Computed values

CaCo3O6 (space group #63) was studied in r2SCAN, where its G equals 70 GPa and its modulus of elasticity equals 178 GPa.
NbMnAs (space group #62) was studied in r2SCAN, where its G equals 82 GPa and its modulus of elasticity equals 209 GPa.
Within r2SCAN, Hf2ZrTaFe8 (space group #156) is found to have a G of 93 GPa and a modulus of elasticity of 232 GPa.
Within r²SCAN+rVV10, BeTiN2 (space group #115) is found to have a G of 79 GPa and a modulus of elasticity of 209 GPa.
Ta2MnCo5B2 (space group #127) was studied in r2SCAN, where its G equals 149 GPa and its modulus of elasticity equals 374 GPa.
FeCo2Rh2 (space group #83) was studied in r2SCAN, where its G equals 66 GPa and its modulus of elasticity equals 179 GPa.
HgSnAs2 (space group #122) was studied in r²SCAN+rVV10, where its G equals 25 GPa and its modulus of elasticity equals 66 GPa.
MgAl2Se4 (space group #65) was studied in r²SCAN+rVV10, where its G equals 26 GPa and its modulus of elasticity equals 69 GPa.
Cr3NiSi4 (space group #146) was studied in r2SCAN, where its G equals 112 GPa and its modulus of elasticity equals 270 GPa.
Within r2SCAN, BaCaZr2O6 (space group #146) is found to have a G of 81 GPa and a modulus of elasticity of 205 GPa.
Within r²SCAN+U+rVV10, CuCrF8 (space group Cmcm) is found to have a G of 10 GPa and a modulus of elasticity of 26 GPa.
Zn2SnAs2Po (space group P3m1) was studied in r²SCAN+rVV10, where its G equals 25 GPa and its modulus of elasticity equals 65 GPa.
Fe2O3 (ferric oxide) (space group #74) was studied in r²SCAN+U, where its G equals 65 GPa and its modulus of elasticity equals 173 GPa. In experiments on Fe2O3 (R-3c), the Young's modulus is 228 GPa (298 K). In experiments on Fe2O3 (hematite, R-3c), the shear modulus is 95.2 GPa (isotropic polycrystalline average).
Ca3LaHfTa3O14 (space group #166) was studied in r2SCAN, where its G equals 102 GPa and its modulus of elasticity equals 253 GPa.
ScHg2Sn (space group #123) was studied in r²SCAN+rVV10, where its G equals 30 GPa and its modulus of elasticity equals 79 GPa.
Within r2SCAN, ErMnSi (space group #129) is found to have a G of 67 GPa and a modulus of elasticity of 160 GPa.